Computed values

Ga2Al2P3As (Pm, No. 6) / GFN1-xTB (tight binding) / V/N: 22.1 Å^3/atom
ReNiP (Pnma) / PET-OMat-S (machine-learned potential) / V/N: 12.1 Å^3/atom
zirconium germanate (Cmmm, No. 65) / MACE-MPA-0 (machine-learned potential) / VRH shear modulus G: 96.32 GPa / polycrystalline Young's modulus (Hill): 248.3 GPa / Hill-averaged Poisson ratio: 0.289 / polycrystalline longitudinal elastic wave velocity vl: 7.706 km s⁻¹ / isotropic aggregate VS: 4.197 km s⁻¹ / Debye temperature from elastic wave velocities: 616.9 K
lanthanum zinc titanate (R-3, No. 148) / DFT-LDA (remark: doubtful) / directionally averaged hole effective mass (harmonic mean): 0.893 m₀
MgSn3O4 (P4mm) / vdW-DF-cx / me*: 0.49 m₀
ordered Ga0.875Al0.125N (Cm, No. 8), -1.5% axial strain along [010] at fixed cross-section / GFN1-xTB (tight binding) / strain-induced change in total energy: 1.599 meV per atom / uniaxial stress (tension positive): -2.689 GPa
Li2IrOsO6 (R3, No. 146) / PET-OMat-S (machine-learned potential) / elastic modulus C44: 94.93 GPa
Zr2Ni (I4/mcm) / SevenNet-l3i5 (machine-learned potential) / ΔEf: -0.33 eV per atom; vs experiment: formation enthalpy -112 kJ/mol, or -0.386 eV/atom (powder, calorimetry)
FeCoB2 (P21/m), -1.6% biaxial strain in the (001) plane / PET-OMat-S (machine-learned potential) / strain-induced change in total energy: 5.888 meV per atom / mean in-plane stress σ∥ (positive = tensile): -7.565 GPa
rock-salt hafnium carbide, +1% strain applied along the [001] axis / PET-MAD-S 1.6 (machine-learned potential) / V/N: 12.6 Å^3/atom
Ni3Cu3Sn2 (Pmm2, No. 25), +2.4% strain applied along the [001] axis / DFT (PBE) / density of states within about 0.2 eV of the Fermi energy: 0.569 states/eV per atom / strain-induced change in total energy: 2.083 meV per atom / uniaxial stress (tension positive): 1.988 GPa
Mg3SSe2 (I-4m2, No. 119) / DFT (PBE) / frequency of the lowest Γ-point optical mode (negative values denote imaginary frequencies): 73.21 cm^-1 / orientationally averaged electronic relative permittivity εr,∞: 4.451 / mean long-wavelength refractive index: 2.110 / birefringence Δn (ne − no): 0.001
YScAlN3 (P3m1, No. 156) / PET-OMAD-S (machine-learned potential) / frequency of the lowest Γ-point optical mode (negative values denote imaginary frequencies): 142.4 cm^-1
cuprostibite (dicopper antimonide), (001) plane strained biaxially by +1.5%, remaining dimensions unchanged / PBE+rVV10L / density of states within about 0.2 eV of the Fermi energy: 0.327 states/eV per atom
ordered Cd0.5Zn0.5S (F-43m, No. 216) / r2SCAN meta-GGA / V/N: 22.4 Å^3/atom
Al3PAs2 (P3m1, No. 156) / r²SCAN+D3(BJ) / V/N: 21.8 Å^3/atom
Hf5Te4 (I4/m) / DFT (PBEsol) / ΔEf: -0.71 eV per atom
1T-hafnium diselenide (P-3m1, No. 164), (0001)-plane biaxial strain: -1.5% / optB86b-vdW / frequency of the lowest Γ-point optical mode (negative values denote imaginary frequencies): 92.42 cm^-1
ordered Sn0.2Si0.8C (P3m1, No. 156), (0001)-plane biaxial strain: +1.6% / GW (G0W0 from PBE) / calculated band gap: 1.45 eV
Sb6STe8, sheet, +1.6% biaxial strain in its plane / HSE03 / calculated band gap: 0.70 eV
cubic niobium nitride / r²SCAN+rVV10 / density of states within about 0.2 eV of the Fermi energy: 0.455 states/eV per atom / Fermi-surface average of vF: 8.639 10⁵ m/s
NaLiAg2Se2 (P4mm) / PET-OMat-S (machine-learned potential) / elastic modulus C11: 68.96 GPa / elastic modulus C12: 16.21 GPa / elastic modulus C13: 28.64 GPa / elastic modulus C33: 57.47 GPa / elastic modulus C44: -2.93 GPa
MgZr2N3Br (P4/mmm) / BLYP / density of states within about 0.2 eV of the Fermi energy: 0.199 states/eV per atom
Sr3RuMn2O9 (P63/mmc, No. 194) / PBE+U / ΔEf: -2.39 eV per atom
Cu6CSe (P-6m2, No. 187), external pressure of 12 GPa / AM05 / density of states within about 0.2 eV of the Fermi energy: 0.197 states/eV per atom
ordered Sn0.5Ge0.5O2 (Cmmm, No. 65), (001)-plane biaxial strain: +0.5% / DFT (PBEsol) / V/N: 10.9 Å^3/atom
HfSiC2 (R3m, No. 160), (0001)-plane biaxial strain: +1.5% / DFT (PBE) / frequency of the lowest Γ-point optical mode (negative values denote imaginary frequencies): 137.9 cm^-1 / orientationally averaged electronic relative permittivity εr,∞: 11.57 / mean long-wavelength refractive index: 3.402
VTa2N3 (P-6m2, No. 187) / rSCAN / ΔEf: -1.30 eV per atom
Al2NP (P3m1, No. 156), (0001)-plane biaxial strain: -1% / DFT (PBEsol) / εzz (z normal to the (0001) plane): 0.556 %
ZrTi2PtSi4 (Pm) / PET-OMat-S (machine-learned potential) (remark: without LO-TO splitting) / highest Γ-point phonon frequency: 428 cm^-1
CrFe3O6 (R3, No. 146) / TPSS / maximum local spin moment: 3.758 Bohr magnetons
BiSbSTe2, sheet / PBE0@PBE (remark: doubtful) / ionization potential: 5.96 eV